Computed values

When MoPbO2 (C2/m) is calculated with rVV10, the density of states within about 0.4 eV of the Fermi level is 0.541 states/eV per atom, the shear modulus (Hill average) is 21.46 GPa, the Young's modulus (Hill average) is 59.71 GPa, the highest zone-centre vibration of the computed cell is 438.9 cm⁻¹, the largest spin moment on one atom is 1.625 μB and the Poisson's ratio (Hill average) is 0.391.
We ran DFT-r2SCAN on LaNiCuSi2 (I-4m2) (using the ZrNiCuSi2 cell parameters) and found that its mean distance to the nearest neighbour is 2.385 Å and its mean distance from the La site to its 16 nearest neighbours is 3.008 Å.
We ran DFT-PBEsol on RuNiRh (I4mm) and found that its resistivity times mean free path, ρλ (mean over directions) is 4.985 10⁻¹⁶ Ω m², its resistivity times mean free path, ρλ (in the basal plane) is 4.504 10⁻¹⁶ Ω m², its resistivity times mean free path, ρλ (along c) is 6.337 10⁻¹⁶ Ω m², its Poisson's ratio (Hill average) is 0.275, its longitudinal speed of sound in a polycrystal is 6.419 km/s and its transverse speed of sound in a polycrystal is 3.578 km/s.
We ran B1WC on PbSb2SnO6 (R3) and found that its calculated band gap is 3.1 eV.
We ran DFT-r2SCAN on CaMn2NAs (Cmcm) and found that its formation energy is -0.9 eV/atom.
When SrAlGaB2O7 (R3) (+1.5% biaxial strain in the (0001) plane) is calculated with r2SCAN0, the calculated band gap is 7.2 eV.
In experiments on ScCuO2 (R-3m), the optical gap is 3.88 eV (3-layer polytype, powder, UV-vis absorption spectra). When delafossite ScCuO2 (R-3m) is calculated with DFT-HSE06, the calculated smallest direct gap is 3.797 eV.
When YNiC2 (Amm2) is calculated with DFT-HSE06, the lowest optical phonon at the zone centre (negative if imaginary) is 196.8 cm⁻¹.
We ran DFT-HSE06 on BaSbAs (Amm2) (pressure: 3 GPa) and found that its calculated band gap is 0.0 eV.
When AgB (R-3m) is calculated with DFT-HSE06 (remark: doubtful), the mean Fermi velocity is 10.17 10⁵ m/s.
When NiAuSn4 (P4/mmm) is calculated with HISS, the density of states within about 0.2 eV of the Fermi level is 0.322 states/eV per atom.
As measured, LiCl (rock-salt, Fm-3m) has a band gap of 9.5 eV (approximate). We ran OFR2 on LiCl (P6_3mc) and found that its calculated band gap is 6.2 eV.